Simulation summary

TiSSe, sheet
functional: MACE-MPA-0 (machine-learned potential)
in-plane ⟨Y_2D⟩: 62.95 N/m

ordered Ge1.5Si0.5C in P3m1, #156
functional: DFT-r2SCAN
mean density of states in a window of roughly ±0.2 eV centred on E_F: 0.178 states/eV per atom

Pd-Fe compound PdFe in Pm-3m, #221
functional: MS2
remark: not the ground state
magnetic moment per atom: 1.7 μB per atom
expt.: PdFe (alloy, Fm-3m): saturation moment per atom 1.685 μB (magnetic induction)

ordered Mg0.75Zn0.25O in Cmmm, #65
functional: DFT-r2SCAN
remark: doubtful: it includes the strain energy of another functional's geometry
E_f: -2.7 eV/atom